Simulation summary

compound	space group	system	theory	volume [Å³/atom]	observed
ordered Cd0.8Zn0.2Se	R3m, No. 160	-	r2SCAN+rVV10	27.2	-
Sr16MnGe15O48	Fm-3m, No. 225	-	r2SCANh	10.9	-
Li3Rh2Ga	P-3m1	-	r²SCAN	13.3	-
PtVO4	Cmmm	-	HSE	10.2	-
Ag2HgGeS4	Pna21, No. 33	-	r²SCAN	23.2	-
La5O2NS4	C2/m	-	r²SCAN	22.2	-
ZrTe	P-6m2	-	r²SCAN	24.3	volume 23.68 Å³/atom (diffraction)
Rh3SnBi2	Cmcm, No. 63	-	r²SCAN	20.3	-
Li2AgF4	C2/c, No. 15	-	r²SCAN	10.9	-
AuI	P42/ncm, No. 138	-	r2SCAN+rVV10	31.9	volume 32.48 Å³/atom (diffraction)
Ho6P5	C2/m, No. 12	-	r2SCAN+rVV10	23.6	-
Mg2TeO5	Cmcm	-	r²SCAN	12.1	-
MoMn16Rh15Si16	Cm, No. 8	-	r²SCAN	13.9	-
ordered ZnTe0.5S0.5	Cm, No. 8	-	r²SCAN	23.7	-
Ge2Se3	P21/c	-	r2SCAN+rVV10	27.7	-
ZnSn(BO3)2	R-3	-	r²SCAN	9.6	-
NaCa2Cl5	Cmcm	-	r2SCAN+rVV10	29.6	-
Zr4BN2	Cmcm	-	r²SCAN	14.3	-
Y2Co7	R-3m	-	r²SCAN	14.4	-
Y3Pd4	R-3, No. 148	-	r²SCAN	20.6	-
Ta2NiGe	P21/m	-	r²SCAN	15.3	-
Sc5Te	P4/mmm	-	r2SCAN+rVV10	23.8	-
HgGa2O4	Fd-3m	-	r²SCAN	11.8	-
BaHgO2	R-3m, No. 166	-	r2SCAN+rVV10	23.4	BaHgO2 (P6322): volume 20.59 Å³/atom (diffraction)
Ga36ON36	Cm	no spin	r²SCAN	11.4	-
Pb8Ti7SnO32	Fmm2	-	HSE	12.1	-
As16S17	P2, No. 3	-	r2SCAN+rVV10	26.1	-
Ga15Mo8AsO48	Fmm2, No. 42	-	r2SCANh	10.2	-
Mg2TaN3	C2/m, No. 12	-	r²SCAN	10.4	-
KZnGaF6	P312, No. 149	-	r²SCAN	15.1	-
L12 Mn3Sb	-	-	r²SCAN	16.3	-
Li2NiSn2	I41/amd, No. 141	-	r²SCAN	18.0	-